According to GW (G0W0 from PBE), cubic Cs2SnBr6 has a calculated direct gap Eg,dir of 3.221 eV. According to HSE06@PBE, O1 Zn1 [P6_3mc] has a calculated direct gap Eg,dir of 2.361 eV. Experimentally, O1 Zn1 (wurtzite, P63mc) has a band gap of 3.37 eV. At the LDA (VWN) level, Pb2 S1 Se1 [R-3m] shows a calculated direct gap Eg,dir of 0.273 eV. Experimentally, PbS0.5Se0.5 (alloy, Fm-3m) has a band gap of 0.33 eV (300 K). At the PBE level, Al2 Hf1 O6 Sr1 [P-3m1] shows a calculated direct gap Eg,dir of 2.850 eV. According to PW91, rocksalt InN (on the lattice of ScN) has a calculated direct gap Eg,dir of 1.850 eV. Experimentally, unstrained InN (P63mc) has a band gap of 0.69 eV. According to PBE, a sheet of Mo3 S1 Se7 W1 has a calculated direct gap Eg,dir of 1.454 eV. According to PBE0@PBE, perovskite CsCaF3 (+3.38% shear strain between [110] and [001]) has a calculated direct gap Eg,dir of 10.12 eV. At the PBE level, Al1 O3 Y1 [Cm] shows a calculated direct gap Eg,dir of 3.791 eV. According to revPBE, Sr3MgNb2O9 [P-3m1] (on the lattice of Ba3MgNb2O9) has a calculated direct gap Eg,dir of 2.854 eV. At the HSE06@PBE level, RbNaO [P4/nmm] (at 1.5 GPa) shows a calculated direct gap Eg,dir of 2.604 eV. According to PBE, HfTiO4 [Pmmm] (+2.25% shear strain between [100] and [010]) has a calculated direct gap Eg,dir of 1.862 eV. At the GFN1-xTB (tight binding) level, Ge1 N8 Si5 [Pm] (-0.75% biaxial strain in the (100) plane) shows a calculated direct gap Eg,dir of 4.198 eV.